Computed values

orthorhombic chromium ferrite (space group No. 74)
functional: PBE+U
net moment: 0.57 μB per atom
experiment: Fe2CrO4 (spinel, Fd-3m): saturation moment per atom 0.292 μB (10 K)

σ-AlTa₂
functional: DFT-PBE
energy of formation: -0.25 eV per atom
experiment: formation enthalpy -34.2 kJ/mol (298 K, Knudsen effusion mass spectrometry)

BaTiO2S (space group P4/mmm), on the lattice of PbTiO2S
functional: DFT-r2SCAN
theoretical smallest direct gap: 1.339 eV

tetragonal Al₂NP (space group No. 115)
functional: RPBE
remark: doubtful
density of states within about 0.2 eV of the Fermi level: 0.073 states/eV per atom

tetragonal Ca₂Pb₃Sb₂Sn (space group No. 115)
functional: DFT-PBE
lattice constant a: 4.950 Å
lattice constant c: 9.544 Å
density: 7.556 g/cm³
mean distance to the nearest neighbour: 3.422 Å
shortest distance from Sn to its first shell of neighbours: 3.406 Å
longest distance from Sn to its first shell of neighbours: 3.500 Å

fcc Ir (space group Fm-3m)
functional: DFT-PBE
elastic constant C44: 260.0 GPa
Poisson's ratio (Hill average): 0.235
longitudinal speed of sound in a polycrystal: 5.420 km/s
transverse speed of sound in a polycrystal: 3.189 km/s
elastic Debye temperature: 431.9 K
experiment: C44 256 GPa (single crystal, 300 K), Poisson's ratio 0.262 (A1 (fcc)), longitudinal speed of sound 5380 m/s (fcc, 293 K), transverse speed of sound 3050 m/s (fcc), Debye temperature 420 K (low-temperature value)

ZnSiO3 (space group C2/m), -2.25% uniaxial strain along [010], other dimensions held
functional: AM05
theoretical smallest direct gap: 2.938 eV

trigonal Al₃BGa₂N₆ (space group No. 156)
functional: DFT-PBE
hole mass (harmonic mean over directions): 0.676 m_e

monoclinic CuOSSr (space group No. 6), -2% [100] uniaxial strain
functional: DFT (LDA)
volume: 16.6 Å³ per atom

tetragonal Si₃Sn (space group No. 115), +1.6% biaxial strain parallel to (001), zero out-of-plane strain
functional: DFT-r2SCAN
lowest optical phonon at the zone centre (negative if imaginary): 111.2 cm⁻¹

trigonal GaN₂Sc (space group No. 156)
functional: DFT-PBE
lattice constant a: 3.367 Å
lattice constant c: 10.72 Å
density: 4.502 g/cm³
mean distance to the nearest neighbour: 2.016 Å

orthorhombic HfPtSi (space group No. 62)
functional: DFT-PBEsol
lattice constant a: 6.531 Å
lattice constant b: 3.866 Å
lattice constant c: 7.500 Å
density: 14.09 g/cm³
mean distance to the nearest neighbour: 2.549 Å
shortest distance from Pt to its first shell of neighbours: 2.463 Å
experiment: a = 6.55, b = 3.881, c = 7.505 Å (quoted from experiment, on the paper's own axes)